DFT results

SnHfSi2O7 (C2, No. 5) by optB88-vdW => formation energy -2.87 eV per atom
AlN (F-43m), -1% uniaxial strain along [110] by r²SCAN+rVV10 => volume 10.3 Å³ per atom; vs expt.: unstrained AlN (P63mc): volume 10.43 Å³/atom (diffraction)
CsAcSeTe (R3m), -0.8% uniaxial strain along [0001] by r²SCAN+D3(BJ)-ATM => calculated band gap 2.32 eV
ordered CdS0.5Te0.5 (Pmn21, No. 31), pressure: 1.5 GPa by Stillinger-Weber (force field) => lowest optical phonon at the zone centre (negative if imaginary) 59.55 cm⁻¹